Relaxed structures from a DFT study of Mn on Ge's site in GeSi (F-43m)

They can include metastable forms and reference structures, such as a clean host or a free molecule. Learned potentials proposed many of the starting structures, and made any amorphous part.

A periodic cell (Ge63MnSi64, charge -2, atomic moments summing to 4 μB), relaxed in r2SCAN:
128
Lattice="-11.0936 0 11.0936 0 11.0936 11.0936 -11.0936 11.0936 0" pbc="T T T"
Si -9.707 9.709 4.139
Si -12.478 12.48 4.135
Si -4.157 4.158 4.157
Si -6.934 6.935 4.16
Ge -5.546 5.547 5.547
Ge -8.328 8.328 5.542
Ge -11.094 11.098 5.533
Ge -13.859 13.861 5.539
Si -6.935 4.159 6.935
Si -9.704 6.93 6.932
Si -4.158 6.936 6.934
Si -12.478 9.71 6.927
Si -6.931 9.703 6.931
Si -15.257 12.483 6.929
Si -9.707 12.48 6.928
Si -12.482 15.257 6.929
Ge -8.328 5.541 8.329
Ge -11.095 8.32 8.318
Ge -5.542 8.328 8.328
Ge -13.869 11.094 8.318
Ge -8.318 11.096 8.318
Ge -16.647 13.861 8.327
Ge -11.093 13.871 8.318
Ge -13.86 16.648 8.327
Si -9.709 4.137 9.709
Si -12.479 6.928 9.708
Si -6.931 6.931 9.704
Si -15.26 9.71 9.71
Si -9.704 9.706 9.705
Si -4.139 9.708 9.708
Si -18.051 12.481 9.708
Si -12.482 12.482 9.705
Si -6.928 12.481 9.707
Si -15.257 15.258 9.704
Si -9.709 15.26 9.709
Si -12.48 18.051 9.707
Mn -11.102 0.02 11.089
Ge -11.094 5.535 11.094
Ge -13.869 8.32 11.092
Ge -8.319 8.32 11.095
Ge -16.654 11.099 11.094
Ge -11.093 11.095 11.094
Ge -5.534 11.098 11.093
Ge -19.419 13.865 11.128
Ge -13.869 13.872 11.095
Ge -8.318 13.872 11.093
Ge -16.642 16.644 11.101
Ge -11.094 16.658 11.094
Ge -13.862 19.422 11.128
Si -12.477 4.135 12.477
Si -15.255 6.93 12.483
Si -9.708 6.928 12.479
Si -18.047 9.709 12.479
Si -12.483 9.706 12.482
Si -6.926 9.71 12.478
Si -20.807 12.466 12.47
Si -15.259 12.481 12.479
Si -9.704 12.483 12.482
Si -4.135 12.478 12.478
Si -18.023 15.259 12.471
Si -12.478 15.261 12.478
Si -6.929 15.258 12.483
Si -15.255 18.025 12.471
Si -9.707 18.052 12.48
Si -12.462 20.815 12.462
Ge -13.858 5.54 13.858
Ge -16.646 8.328 13.859
Ge -11.092 8.32 13.869
Ge -19.415 11.128 13.866
Ge -13.87 11.097 13.87
Ge -8.318 11.093 13.87
Ge -22.151 13.863 13.86
Ge -16.645 13.872 13.869
Ge -11.094 13.872 13.869
Ge -5.539 13.86 13.859
Ge -19.411 16.64 13.87
Ge -13.868 16.648 13.868
Ge -8.327 16.649 13.86
Ge -16.635 19.415 13.869
Ge -11.127 19.422 13.862
Ge -13.859 22.153 13.859
Si -12.483 6.93 15.255
Si -15.257 9.703 15.256
Si -9.709 9.71 15.261
Si -18.022 12.473 15.258
Si -12.479 12.48 15.259
Si -6.929 12.482 15.257
Si -20.81 15.258 15.257
Si -15.25 15.253 15.251
Si -9.703 15.258 15.257
Si -18.027 18.03 15.255
Si -12.471 18.027 15.255
Si -15.255 20.813 15.256
Ge -13.859 8.328 16.645
Ge -16.641 11.1 16.641
Ge -19.413 13.872 16.636
Ge -13.869 13.871 16.645
Ge -8.327 13.861 16.646
Ge -22.179 16.644 16.64
Ge -16.64 16.64 16.641
Ge -11.101 16.645 16.64
Ge -19.413 19.416 16.646
Ge -13.87 19.415 16.636
Ge -16.641 22.179 16.641
Ge -11.095 11.098 16.655
Si -12.479 9.708 18.048
Si -15.259 12.472 18.021
Si -18.031 15.253 18.031
Si -12.472 15.26 18.021
Si -20.811 18.027 18.026
Si -15.254 18.031 18.028
Si -18.026 20.813 18.026
Si -9.707 12.481 18.051
Ge -13.867 11.126 19.414
Ge -16.636 13.872 19.412
Ge -11.128 13.868 19.416
Ge -19.413 16.648 19.414
Ge -13.871 16.639 19.411
Ge -22.154 19.423 19.421
Ge -16.647 19.416 19.413
Ge -19.423 22.156 19.423
Si -12.476 12.474 20.802
Si -15.259 15.26 20.81
Si -18.027 18.028 20.811
Si -20.821 20.82 20.82
Ge -13.864 13.865 22.152
Ge -16.641 16.645 22.18
Ge -19.421 19.425 22.154

A periodic cell (Ge63MnSi64, atomic moments summing to 3 μB), relaxed in r2SCAN:
128
Lattice="-11.0936 0 11.0936 0 11.0936 11.0936 -11.0936 11.0936 0" pbc="T T T"
Ge -5.551 5.554 0.002
Ge -5.545 2.772 2.772
Ge -8.32 5.547 2.773
Ge -2.772 5.543 2.772
Ge -11.095 8.321 2.777
Ge -5.546 8.319 2.774
Ge -13.866 11.092 2.774
Ge -8.32 11.092 2.775
Si -4.159 4.159 4.161
Si -6.934 6.934 4.16
Si -9.707 9.707 4.162
Si -12.474 12.478 4.159
Ge -5.547 0.004 5.547
Ge -8.32 2.773 5.546
Ge -5.547 5.548 5.547
Ge -11.09 5.555 5.543
Ge -13.87 8.325 5.546
Ge -8.32 8.32 5.548
Ge -2.774 8.32 5.545
Ge -5.55 11.085 5.545
Ge -13.865 13.865 5.545
Ge -11.089 11.096 5.552
Si -6.933 4.159 6.934
Si -9.705 6.934 6.935
Si -4.159 6.934 6.934
Si -12.478 9.707 6.934
Si -6.936 9.706 6.936
Si -15.251 12.48 6.935
Si -9.704 12.486 6.936
Si -12.479 15.255 6.932
Ge -8.319 0.005 8.32
Ge -13.866 5.546 8.321
Ge -8.32 5.545 8.321
Ge -2.772 5.548 8.321
Ge -16.643 8.325 8.319
Ge -11.093 8.32 8.322
Ge -5.547 8.321 8.32
Ge -13.865 11.093 8.322
Ge -8.322 11.093 8.322
Ge -2.78 11.094 8.314
Ge -16.639 13.866 8.321
Ge -11.093 13.872 8.322
Si -9.708 4.158 9.706
Si -12.479 6.933 9.708
Si -6.933 6.934 9.706
Si -15.254 9.707 9.709
Si -9.707 9.706 9.709
Si -4.16 9.708 9.708
Si -18.026 12.482 9.711
Si -12.48 12.484 9.707
Si -6.937 12.485 9.704
Si -15.254 15.256 9.708
Si -9.707 15.26 9.708
Si -12.48 18.033 9.707
Ge -8.32 2.777 11.095
Ge -11.094 5.543 11.093
Ge -5.546 5.553 11.093
Ge -19.415 8.326 11.094
Ge -13.866 8.319 11.094
Ge -8.32 8.319 11.095
Ge -2.777 8.32 11.096
Ge -16.637 11.096 11.098
Ge -11.094 11.096 11.093
Ge -5.549 11.098 11.089
Mn -0.014 11.096 11.094
Ge -13.866 13.872 11.095
Ge -8.321 13.872 11.094
Ge -11.093 16.648 11.094
Si -12.479 4.156 12.478
Si -15.252 6.933 12.481
Si -9.708 6.932 12.479
Si -18.025 9.707 12.481
Si -12.479 9.706 12.479
Si -6.932 9.708 12.477
Si -20.792 12.48 12.479
Si -15.251 12.485 12.482
Si -9.706 12.483 12.48
Si -4.158 12.479 12.476
Si -18.022 15.26 12.478
Si -12.48 15.26 12.48
Si -6.932 15.255 12.48
Si -15.256 18.029 12.483
Si -9.706 18.034 12.482
Si -12.485 20.794 12.485
Ge -8.321 5.544 13.865
Ge -11.094 8.319 13.867
Ge -5.545 8.324 13.868
Ge -13.865 11.094 13.865
Ge -8.321 11.092 13.865
Ge -22.182 13.865 13.863
Ge -16.642 13.871 13.866
Ge -11.093 13.872 13.865
Ge -13.869 16.643 13.867
Si -12.481 12.484 15.249
Si -12.482 6.932 15.253
Si -15.251 9.706 15.25
Si -9.71 9.709 15.254
Si -18.024 12.485 15.256
Si -6.934 12.48 15.251
Si -20.803 15.259 15.257
Si -15.255 15.256 15.255
Si -9.707 15.255 15.254
Si -18.03 18.031 15.253
Si -12.486 18.029 15.255
Si -15.256 20.807 15.256
Ge -11.095 5.552 16.642
Ge -8.321 8.327 16.643
Ge -11.098 11.098 16.639
Ge -19.415 13.871 16.638
Ge -13.866 13.87 16.64
Ge -16.642 16.645 16.639
Si -12.481 9.708 18.025
Si -15.262 12.486 18.018
Si -9.71 12.482 18.026
Si -18.027 15.257 18.027
Si -12.48 15.264 18.018
Si -20.8 18.032 18.027
Si -15.255 18.029 18.028
Si -18.026 20.809 18.026
Ge -11.094 8.326 19.414
Ge -16.639 13.871 19.415
Ge -11.098 13.872 19.409
Ge -19.414 16.646 19.413
Si -12.487 12.485 20.784
Si -15.26 15.262 20.802
Si -18.028 18.032 20.798
Si -20.798 20.806 20.798
Ge -13.866 13.867 22.181

A periodic cell (Ge26MnSi27, atomic moments summing to 3 μB), relaxed in r2SCAN:
54
Lattice="-8.3202 0 8.3202 0 8.3202 8.3202 -8.3202 8.3202 0" pbc="T T T"
Ge -2.78 0.038 2.781
Ge -5.551 2.788 2.767
Ge -8.31 5.548 2.792
Ge -8.313 11.068 2.759
Si -4.157 4.168 4.162
Si -6.922 6.943 4.173
Si -9.703 9.72 4.176
Ge -5.545 0.041 5.541
Ge -5.552 11.097 5.549
Ge -2.764 2.794 5.557
Ge -5.549 5.537 5.56
Ge -8.323 8.316 5.553
Si -6.944 4.144 6.936
Si -9.711 6.935 6.938
Si -4.159 6.947 6.924
Si -12.469 9.721 6.937
Si -6.932 9.708 6.937
Si -9.697 12.499 6.946
Ge -8.323 5.54 8.319
Ge -13.86 5.553 8.322
Ge -2.773 5.567 8.318
Ge -11.101 8.314 8.322
Ge -5.545 8.316 8.322
Ge -13.89 11.063 8.325
Ge -8.322 11.09 8.322
Mn -8.336 16.602 8.315
Si -9.705 4.141 9.697
Si -12.48 6.939 9.721
Si -6.935 6.934 9.702
Si -15.244 9.627 9.729
Si -9.712 9.708 9.704
Si -4.167 9.723 9.698
Si -12.492 12.471 9.704
Si -6.939 12.493 9.7
Si -9.716 15.247 9.756
Ge -11.083 5.537 11.089
Ge -5.551 5.545 11.089
Ge -13.842 8.334 11.126
Ge -8.321 8.317 11.087
Ge -11.092 11.099 11.091
Si -9.717 6.95 12.477
Si -12.482 9.722 12.479
Si -6.944 9.723 12.467
Si -15.259 12.474 12.471
Si -9.705 12.477 12.488
Si -12.486 15.251 12.48
Ge -11.119 8.345 13.844
Ge -8.325 5.561 13.859
Ge -8.344 11.077 13.872
Ge -11.097 13.868 13.865
Si -9.722 9.65 15.23
Si -15.224 15.25 15.236
Si -12.473 12.475 15.255
Ge -11.084 11.072 16.616

A periodic cell (Ge26MnSi27, charge +1, net moment 2 μB), relaxed in HSE06:
54
Lattice="-8.3202 0 8.3202 0 8.3202 8.3202 -8.3202 8.3202 0" pbc="T T T"
Ge -2.767 2.775 0.033
Ge -5.525 5.532 0.019
Ge -2.788 0.032 2.787
Ge -5.55 2.787 2.771
Ge -0.029 2.778 2.77
Ge -8.306 5.532 2.797
Ge -2.782 5.559 2.779
Si -4.16 4.169 4.16
Si -6.936 6.952 4.163
Si -9.707 9.716 4.174
Ge -5.533 0.032 5.531
Ge -2.77 2.785 5.548
Ge -0.019 5.534 5.523
Ge -5.542 5.56 5.538
Ge -5.547 11.088 5.548
Ge -8.292 2.773 5.555
Ge -11.086 5.543 5.554
Ge -8.323 8.323 5.552
Si -6.93 4.186 6.928
Si -9.706 6.94 6.936
Si -4.166 6.952 6.932
Si -12.465 9.715 6.931
Si -6.934 9.712 6.934
Si -9.699 12.481 6.938
Ge -5.549 2.778 8.287
Ge -2.795 5.534 8.297
Ge -8.319 5.552 8.32
Ge -11.089 8.323 8.318
Ge -5.551 8.322 8.322
Ge -8.32 11.088 8.32
Mn -8.308 16.546 8.331
Si -9.71 4.187 9.712
Si -6.934 6.94 9.706
Si -12.476 6.952 9.706
Si -9.706 9.712 9.707
Si -4.175 9.717 9.709
Si -15.226 9.751 9.733
Si -12.491 12.47 9.716
Si -6.942 12.483 9.701
Si -9.78 15.19 9.777
Ge -5.552 5.545 11.088
Ge -13.862 8.325 11.099
Ge -8.317 8.322 11.089
Ge -11.092 11.088 11.095
Si -9.706 6.951 12.474
Si -12.478 9.711 12.483
Si -6.933 9.718 12.466
Si -15.246 12.469 12.469
Si -9.711 12.466 12.496
Si -12.479 15.237 12.481
Ge -11.094 8.324 13.866
Si -9.726 9.74 15.236
Si -12.466 12.467 15.248
Si -15.182 15.19 15.18

A periodic cell (Ge26MnSi27, net moment 3 μB), relaxed in HSE06 with forces of up to 0.12 eV/Å left:
54
Lattice="-8.3202 0 8.3202 0 8.3202 8.3202 -8.3202 8.3202 0" pbc="T T T"
Ge -2.79 0.051 2.79
Ge -5.549 2.786 2.77
Ge -8.314 5.55 2.792
Ge -8.31 11.077 2.768
Si -4.16 4.172 4.16
Si -6.919 6.939 4.17
Si -9.695 9.723 4.179
Ge -5.532 0.052 5.529
Ge -2.768 2.791 5.551
Ge -11.091 5.544 5.551
Ge -5.555 5.532 5.56
Ge -8.314 8.314 5.553
Ge -5.549 11.098 5.551
Si -6.946 4.136 6.932
Si -9.702 6.934 6.939
Si -4.166 6.947 6.917
Si -12.461 9.722 6.944
Si -6.936 9.717 6.938
Si -9.702 12.497 6.937
Ge -8.32 5.529 8.319
Ge -13.854 5.553 8.329
Ge -2.779 5.562 8.308
Ge -11.087 8.314 8.327
Ge -5.551 8.315 8.317
Ge -13.875 11.075 8.325
Ge -8.317 11.105 8.323
Mn -8.32 16.616 8.322
Si -9.705 4.136 9.695
Si -12.471 6.939 9.722
Si -6.94 6.934 9.7
Si -9.703 9.717 9.704
Si -4.172 9.728 9.69
Si -12.483 12.478 9.708
Si -6.934 12.499 9.708
Si -15.211 9.653 9.754
Si -9.744 15.236 9.769
Ge -11.08 5.532 11.085
Ge -5.551 5.545 11.088
Ge -13.83 8.324 11.132
Ge -8.323 8.316 11.089
Ge -11.089 11.098 11.091
Si -9.722 6.946 12.473
Si -12.479 9.726 12.482
Si -6.95 9.73 12.467
Si -15.253 12.48 12.479
Si -9.707 12.482 12.482
Si -12.481 15.245 12.481
Ge -11.122 8.337 13.838
Ge -8.33 5.56 13.858
Ge -8.351 11.08 13.867
Si -9.736 9.662 15.217
Si -15.197 15.237 15.213
Si -12.478 12.481 15.255
Ge -11.09 11.078 16.613

A periodic cell (Ge26MnSi27, charge -2, net moment 5 μB), relaxed in HSE06:
54
Lattice="-8.3202 0 8.3202 0 8.3202 8.3202 -8.3202 8.3202 0" pbc="T T T"
Ge -5.556 2.789 2.767
Si -6.939 6.952 4.122
Si -9.713 9.725 4.144
Si -4.164 4.192 4.157
Ge -2.772 2.788 5.546
Ge -5.555 5.58 5.545
Ge -8.325 8.322 5.534
Si -6.924 4.161 6.922
Si -9.71 6.938 6.931
Si -4.131 6.948 6.932
Si -12.495 9.725 6.926
Si -6.932 9.713 6.931
Si -9.706 12.512 6.934
Ge -8.32 5.537 8.32
Ge -11.106 8.323 8.317
Ge -5.535 8.321 8.324
Ge -13.879 11.088 8.343
Ge -8.321 11.103 8.319
Mn -8.296 16.515 8.343
Ge -11.104 13.858 8.354
Si -9.719 4.161 9.716
Si -6.93 6.936 9.71
Si -12.515 6.951 9.703
Si -15.3 9.711 9.659
Si -9.708 9.713 9.71
Si -4.147 9.727 9.712
Si -12.49 12.465 9.693
Si -6.939 12.517 9.702
Si -9.749 15.247 9.735
Ge -11.092 5.581 11.088
Ge -8.316 8.32 11.107
Ge -13.891 8.382 11.068
Ge -16.616 11.088 11.08
Ge -11.1 11.089 11.108
Ge -13.865 13.847 11.096
Ge -8.363 13.863 11.096
Ge -11.11 16.62 11.107
Si -9.707 6.948 12.513
Si -12.475 9.68 12.486
Si -6.929 9.726 12.496
Si -15.27 12.466 12.471
Si -9.683 12.462 12.496
Si -12.477 15.255 12.483
Ge -11.062 8.376 13.9
Ge -13.854 11.089 13.859
Ge -8.347 11.077 13.891
Ge -11.092 13.843 13.867
Ge -16.604 13.859 13.86
Ge -13.852 16.619 13.851
Si -15.221 15.246 15.215
Si -9.64 9.681 15.322
Si -12.464 12.462 15.275
Ge -11.071 11.076 16.614
Ge -13.861 13.86 16.599

A periodic cell (Ge26MnSi27, charge -3, net moment 2 μB), relaxed in HSE06 with forces of up to 0.18 eV/Å left:
54
Lattice="-8.3202 0 8.3202 0 8.3202 8.3202 -8.3202 8.3202 0" pbc="T T T"
Si -6.933 6.931 4.13
Si -9.7 9.71 4.121
Si -4.161 4.163 4.162
Ge -8.319 8.313 5.529
Ge -11.118 11.041 5.535
Ge -5.55 5.552 5.556
Ge -8.326 13.838 5.576
Si -6.929 4.147 6.938
Si -9.714 6.933 6.925
Si -4.12 6.93 6.936
Si -12.534 9.709 6.949
Si -6.918 9.702 6.923
Si -9.733 12.438 6.919
Mn -8.315 0.095 8.3
Ge -8.317 5.544 8.321
Ge -11.111 8.315 8.319
Ge -5.521 8.312 8.321
Ge -8.319 11.07 8.319
Ge -11.033 13.867 8.34
Ge -5.589 13.852 8.317
Ge -13.87 11.104 8.388
Si -9.49 15.26 9.526
Si -9.708 4.153 9.706
Si -12.515 6.941 9.707
Si -6.922 6.936 9.716
Si -15.295 9.705 9.714
Si -9.719 9.708 9.72
Si -4.111 9.705 9.701
Si -6.919 12.44 9.73
Si -12.463 12.518 9.692
Ge -10.98 16.582 10.992
Ge -11.094 5.553 11.085
Ge -8.319 8.314 11.113
Ge -13.89 8.36 11.079
Ge -5.527 11.043 11.11
Ge -16.596 11.12 11.111
Ge -11.109 11.104 11.109
Ge -13.831 13.885 11.117
Ge -8.331 13.851 11.058
Si -9.713 6.934 12.508
Si -12.479 9.674 12.474
Si -6.941 9.709 12.525
Si -15.251 12.519 12.491
Si -9.697 12.51 12.471
Si -12.471 15.358 12.475
Ge -11.118 13.88 13.839
Ge -11.082 8.36 13.88
Ge -13.848 11.098 13.853
Ge -8.366 11.113 13.864
Ge -13.963 16.574 13.963
Si -9.704 9.718 15.256
Si -12.492 12.52 15.262
Si -15.439 15.209 15.415
Ge -11.101 11.112 16.591

A periodic cell (Ge26MnSi27, charge -3, net moment 4 μB), relaxed in HSE06 with forces of up to 0.19 eV/Å left:
54
Lattice="-8.3202 0 8.3202 0 8.3202 8.3202 -8.3202 8.3202 0" pbc="T T T"
Mn -8.308 8.305 0.009
Si -6.931 6.949 4.126
Si -9.708 9.715 4.15
Si -4.16 4.179 4.158
Ge -5.548 5.563 5.544
Ge -8.316 8.307 5.535
Ge -11.087 11.096 5.552
Si -6.925 4.159 6.925
Si -9.702 6.941 6.938
Si -4.13 6.945 6.929
Si -12.49 9.716 6.932
Si -6.933 9.709 6.933
Si -9.699 12.507 6.939
Ge -8.32 5.525 8.322
Ge -11.105 8.308 8.325
Ge -5.535 8.306 8.318
Ge -13.868 11.088 8.347
Ge -8.32 11.084 8.321
Ge -11.092 13.858 8.351
Si -9.716 4.157 9.716
Si -12.513 6.948 9.711
Si -6.936 6.939 9.706
Si -15.267 9.734 9.693
Si -9.707 9.709 9.709
Si -4.149 9.716 9.709
Si -12.484 12.482 9.687
Si -6.942 12.511 9.699
Si -9.713 15.247 9.705
Ge -11.094 5.562 11.092
Ge -8.324 8.305 11.106
Ge -13.881 8.372 11.078
Ge -16.614 11.085 11.093
Ge -11.098 11.088 11.101
Ge -5.555 11.097 11.085
Ge -13.868 13.848 11.094
Ge -8.356 13.863 11.091
Ge -11.09 16.604 11.092
Si -9.712 6.946 12.512
Si -12.476 9.696 12.483
Si -6.933 9.716 12.491
Si -15.276 12.48 12.478
Si -9.683 12.479 12.489
Si -12.478 15.265 12.48
Ge -11.077 8.367 13.885
Ge -13.86 11.087 13.862
Ge -8.349 11.081 13.875
Ge -11.09 13.849 13.87
Ge -16.608 13.861 13.87
Ge -13.866 16.606 13.867
Si -15.254 15.254 15.25
Si -9.684 9.717 15.277
Si -12.472 12.478 15.276
Ge -11.087 11.082 16.612
Ge -13.869 13.864 16.604

A periodic cell (Ge26MnSi27, charge -2, net moment 3 μB), relaxed in HSE06 with forces of up to 0.18 eV/Å left:
54
Lattice="-8.3202 0 8.3202 0 8.3202 8.3202 -8.3202 8.3202 0" pbc="T T T"
Si -6.926 6.945 4.13
Si -9.709 9.7 4.12
Si -4.161 4.163 4.159
Ge -5.546 5.561 5.545
Ge -8.321 8.316 5.53
Ge -11.112 11.046 5.531
Ge -8.33 13.841 5.557
Si -6.928 4.161 6.928
Si -9.713 6.939 6.928
Si -4.129 6.942 6.925
Si -12.524 9.699 6.932
Si -6.924 9.702 6.928
Si -9.729 12.446 6.913
Mn -8.31 0.072 8.326
Ge -8.32 5.545 8.321
Ge -11.113 8.316 8.319
Ge -5.525 8.315 8.324
Ge -13.852 11.118 8.35
Ge -8.319 11.078 8.321
Ge -11.075 13.846 8.317
Ge -5.565 13.847 8.317
Si -9.531 15.182 9.537
Si -9.714 4.161 9.712
Si -12.515 6.944 9.712
Si -6.927 6.938 9.713
Si -9.714 9.702 9.714
Si -4.116 9.698 9.711
Si -15.264 9.76 9.712
Si -12.475 12.508 9.711
Si -6.913 12.451 9.726
Ge -10.994 16.566 11
Ge -11.099 5.562 11.091
Ge -8.318 8.315 11.112
Ge -13.881 8.378 11.081
Ge -5.531 11.047 11.108
Ge -16.616 11.124 11.115
Ge -11.1 11.099 11.103
Ge -8.317 13.843 11.081
Ge -13.842 13.889 11.117
Si -9.718 6.943 12.507
Si -12.478 9.695 12.482
Si -6.929 9.698 12.522
Si -15.247 12.509 12.486
Si -9.707 12.507 12.479
Si -12.478 15.338 12.482
Ge -11.114 13.885 13.847
Ge -11.078 8.375 13.882
Ge -13.856 11.099 13.861
Ge -8.345 11.116 13.851
Ge -13.963 16.565 13.964
Si -9.691 9.747 15.257
Si -12.48 12.505 15.254
Si -15.435 15.179 15.417
Ge -11.103 11.111 16.612

A periodic cell (Ge26MnSi27, charge -2, net moment 5 μB), relaxed in HSE06 with forces of up to 0.18 eV/Å left:
54
Lattice="-8.3202 0 8.3202 0 8.3202 8.3202 -8.3202 8.3202 0" pbc="T T T"
Si -6.936 6.946 4.13
Si -9.708 9.72 4.148
Si -4.162 4.178 4.159
Ge -5.553 5.567 5.547
Ge -8.322 8.317 5.538
Ge -11.086 11.104 5.553
Si -6.926 4.151 6.924
Si -9.707 6.931 6.933
Si -4.134 6.943 6.933
Si -12.491 9.72 6.931
Si -6.931 9.71 6.932
Si -9.7 12.51 6.939
Ge -8.319 5.529 8.321
Ge -11.102 8.317 8.318
Ge -5.538 8.316 8.323
Ge -8.32 11.095 8.32
Mn -8.308 16.587 8.332
Ge -13.872 11.088 8.35
Ge -11.093 13.865 8.353
Si -9.715 4.151 9.715
Si -12.509 6.945 9.705
Si -6.932 6.93 9.709
Si -15.276 9.716 9.683
Si -9.708 9.71 9.71
Si -4.149 9.72 9.71
Si -12.483 12.475 9.687
Si -6.942 12.513 9.699
Si -9.73 15.253 9.724
Ge -11.092 5.567 11.089
Ge -8.317 8.316 11.103
Ge -13.885 8.37 11.075
Ge -16.609 11.087 11.088
Ge -11.1 11.091 11.105
Ge -5.557 11.105 11.085
Ge -13.863 13.85 11.098
Ge -8.358 13.869 11.091
Ge -11.1 16.616 11.102
Si -9.707 6.944 12.507
Si -12.477 9.681 12.483
Si -6.931 9.72 12.493
Si -15.274 12.475 12.477
Si -9.682 12.473 12.488
Si -12.479 15.265 12.481
Ge -11.072 8.367 13.888
Ge -13.856 11.091 13.86
Ge -8.353 11.08 13.879
Ge -11.095 13.848 13.865
Ge -16.607 13.866 13.868
Ge -13.859 16.616 13.86
Si -15.235 15.252 15.231
Si -9.674 9.699 15.288
Si -12.473 12.472 15.277
Ge -11.082 11.082 16.609
Ge -13.869 13.867 16.603

A periodic cell (Ge26MnSi27, charge +1, net moment 2 μB), relaxed in DD-RSH-CAM:
54
Lattice="-8.3202 0 8.3202 0 8.3202 8.3202 -8.3202 8.3202 0" pbc="T T T"
Ge -2.767 2.777 0.033
Ge -5.523 5.53 0.02
Ge -2.793 0.032 2.793
Ge -5.549 2.788 2.769
Ge -0.032 2.78 2.771
Ge -8.304 5.528 2.801
Ge -5.542 8.322 2.781
Si -4.161 4.173 4.16
Si -6.939 6.953 4.165
Si -9.708 9.716 4.176
Ge -5.528 0.032 5.526
Ge -2.772 2.786 5.549
Ge -0.02 5.53 5.519
Ge -5.542 5.562 5.541
Ge -5.544 11.088 5.545
Ge -8.288 2.775 5.554
Ge -11.087 5.538 5.554
Ge -8.323 8.324 5.554
Si -6.931 4.189 6.93
Si -9.708 6.94 6.934
Si -4.165 6.954 6.934
Si -12.466 9.716 6.932
Si -6.932 9.714 6.933
Si -9.699 12.481 6.938
Ge -5.548 2.781 8.287
Ge -2.797 5.532 8.296
Ge -8.319 5.555 8.32
Ge -11.088 8.324 8.319
Ge -5.551 8.323 8.322
Ge -8.321 11.088 8.32
Mn -8.307 16.541 8.332
Si -9.709 4.19 9.71
Si -6.932 6.939 9.707
Si -12.477 6.954 9.704
Si -9.707 9.714 9.708
Si -4.175 9.717 9.708
Si -12.488 12.468 9.711
Si -6.943 12.483 9.701
Si -15.201 9.777 9.759
Si -9.808 15.164 9.808
Ge -5.551 5.54 11.088
Ge -11.101 5.562 11.097
Ge -8.316 8.323 11.087
Ge -11.094 11.088 11.098
Si -9.705 6.952 12.472
Si -12.478 9.704 12.483
Si -6.932 9.718 12.464
Si -15.252 12.467 12.468
Si -9.706 12.463 12.497
Si -12.478 15.24 12.481
Ge -11.094 8.322 13.863
Si -15.155 15.164 15.149
Si -9.751 9.765 15.211
Si -12.467 12.465 15.253

A periodic cell (Ge26MnSi27, charge +1, net moment 4 μB), relaxed in DD-RSH-CAM:
54
Lattice="-8.3202 0 8.3202 0 8.3202 8.3202 -8.3202 8.3202 0" pbc="T T T"
Ge -2.795 0.075 2.791
Ge -5.55 2.798 2.769
Ge -8.305 5.538 2.812
Si -4.161 4.172 4.159
Si -6.925 6.952 4.169
Si -9.695 9.726 4.18
Ge -5.53 0.076 5.524
Ge -2.77 2.8 5.549
Ge -5.548 5.554 5.548
Ge -11.088 5.561 5.553
Ge -8.319 8.329 5.553
Si -6.943 4.16 6.926
Si -9.703 6.939 6.938
Si -4.168 6.959 6.918
Si -12.46 9.725 6.945
Si -6.931 9.713 6.932
Si -9.697 12.485 6.941
Ge -5.567 2.771 8.316
Ge -13.832 5.539 8.339
Ge -8.32 5.551 8.32
Ge -2.798 5.554 8.297
Ge -11.087 8.329 8.322
Ge -5.553 8.328 8.32
Ge -8.32 11.097 8.32
Mn -8.311 16.494 8.33
Si -9.711 4.161 9.699
Si -6.938 6.939 9.702
Si -12.472 6.953 9.716
Si -15.223 9.691 9.741
Si -9.709 9.713 9.709
Si -4.177 9.731 9.688
Si -12.5 12.462 9.708
Si -6.943 12.485 9.699
Si -9.837 15.129 9.859
Ge -8.32 2.772 11.075
Ge -11.093 5.554 11.092
Ge -5.554 5.561 11.085
Ge -13.85 8.35 11.111
Ge -8.32 8.328 11.088
Ge -11.094 11.108 11.095
Si -9.722 6.959 12.472
Si -12.476 9.711 12.484
Si -6.953 9.733 12.463
Si -15.252 12.462 12.461
Si -9.708 12.46 12.504
Si -12.481 15.241 12.48
Ge -8.34 5.553 13.838
Ge -11.097 8.365 13.863
Ge -13.866 11.108 13.867
Ge -8.345 11.088 13.885
Si -15.104 15.129 15.12
Si -9.706 9.675 15.25
Si -12.455 12.459 15.253
Ge -11.073 11.086 16.621

A periodic cell (Ge26MnSi27, net moment 3 μB), relaxed in DD-RSH-CAM:
54
Lattice="-8.3202 0 8.3202 0 8.3202 8.3202 -8.3202 8.3202 0" pbc="T T T"
Ge -2.787 0.045 2.785
Ge -8.31 5.544 2.798
Si -4.159 4.164 4.16
Si -6.925 6.948 4.172
Si -9.695 9.724 4.173
Ge -5.536 0.045 5.532
Ge -5.552 5.537 5.553
Ge -8.321 8.319 5.557
Ge -11.083 11.107 5.557
Si -6.942 4.142 6.929
Si -9.703 6.929 6.938
Si -4.169 6.952 6.92
Si -12.467 9.723 6.944
Si -6.93 9.72 6.932
Si -9.697 12.5 6.941
Ge -13.845 5.546 8.333
Ge -8.32 5.526 8.32
Ge -2.788 5.556 8.306
Ge -11.084 8.319 8.32
Ge -5.553 8.319 8.321
Ge -13.876 11.081 8.328
Ge -8.32 11.096 8.321
Mn -8.316 16.594 8.325
Si -9.709 4.141 9.7
Si -12.469 6.947 9.717
Si -6.938 6.93 9.701
Si -9.709 9.72 9.71
Si -4.17 9.728 9.691
Si -12.489 12.479 9.7
Si -6.941 12.499 9.7
Si -15.194 9.699 9.77
Si -9.784 15.184 9.803
Ge -11.085 5.537 11.089
Ge -5.547 5.547 11.093
Ge -13.838 8.327 11.123
Ge -8.319 8.319 11.085
Ge -16.628 11.083 11.087
Ge -11.095 11.104 11.096
Ge -5.556 11.106 11.085
Si -9.719 6.953 12.471
Si -12.477 9.715 12.483
Si -6.95 9.729 12.469
Si -15.261 12.481 12.473
Si -9.699 12.481 12.489
Si -12.482 15.263 12.479
Ge -8.332 5.555 13.85
Ge -11.112 8.34 13.848
Ge -13.865 11.104 13.865
Ge -8.351 11.082 13.87
Ge -11.096 13.867 13.865
Si -9.744 9.694 15.211
Si -15.16 15.184 15.174
Si -12.471 12.479 15.262
Ge -11.087 11.079 16.612
